Calculated properties

At the r²SCAN0 level, 2H-molybdenum(IV) selenide (on the r2SCAN+rVV10 structure) shows a calculated minimum direct band gap of 2.51 eV. When MoSe2 (P63/mmc) is measured, the smallest direct gap is 1.6 eV (2H). According to HSE06, rock-salt RbCl (Fm-3m) has a calculated minimum direct band gap of 6.18 eV. Measurements on it find a band gap of 8.35 eV (NaCl structure). According to vdW-DF3-opt2, dicadmium stannate (Cd2SnO4) (Pbam) has a calculated minimum direct band gap of 0.49 eV. According to G0W0@r²SCAN+U, spinel mercury thiochromite (on the r2SCAN structure) has a calculated minimum direct band gap of 1.43 eV. In the lab, it shows an optical gap of 1.4 eV (spinel, 298 K). According to HSE06, BiMn2O5 (Pbam) has a calculated minimum direct band gap of 2.92 eV. Measurements on it find a band gap of 1.2 eV (approximate value). At the HSE06 level, half-Heusler HfNiSn (F-43m) shows a calculated minimum direct band gap of 1.50 eV. At the G0W0@r²SCAN level, spinel zinc gallium oxide (on the r2SCAN structure) shows a calculated minimum direct band gap of 5.23 eV. At the HISS level, iron(II) pyroborate (Fe2B2O5) (P-1) (on the r2SCAN+U structure) shows a calculated minimum direct band gap of 5.26 eV. In experiments on it, the band gap is 3.6 eV (absorption edge from diffuse reflectance).